We ran r2SCAN on orthorhombic cesium lead tribromide and found that its volume is 38.5 Å³ per atom. Experimentally, it has a volume of 39.66 Å³/atom (293 K, diffraction).
When an In-on-Cd substitution (site 2 of 2) in Hg₄Cd₂MgTe₇ (space group P1) (1 of 4 replaced) is calculated with SCAN+rVV10 (remark: doubtful: it includes the strain energy of another functional's geometry), the substitution energy is 0.60 eV.
When the (11-20) surface of CaZnOS (space group P63mc) (5.6 Å film) is calculated with LDA, the electron affinity is 2.84 eV.
When a (1 0 0) slab of Ni₂Zr₂Sc (space group P4/mbm) (7.3-Å-thick slab) is calculated with r2SCAN, the mean distance to the nearest neighbour is 2.533 Å, the distance between the film's outermost nuclei is 5.543 Å and the shortest distance between two atoms is 2.444 Å.
When black orthorhombic caesium lead iodide is calculated with HSE06, the calculated band gap is 3.25 eV.
When the (110) surface of La3NPBi (space group P21/m) (7.7 Å film) is calculated with HSE06 (remark: doubtful: it includes the strain energy of another functional's geometry), the surface energy is 0.73 J/m².
We ran rev-vdW-DF2 on a Mo-on-Au substitution in B11 AuTi (1 of 16 replaced) and found that its density of states within about 0.4 eV of the Fermi level is 0.733 states/eV per atom.
When Al5GaNP3As2 (space group Pm) is calculated with PBE0 (remark: doubtful: it includes the strain energy of another functional's geometry), the energy of mixing from Ga6NP3As2 and Al6NP3As2 in the Pm structure is 16.41 meV/atom.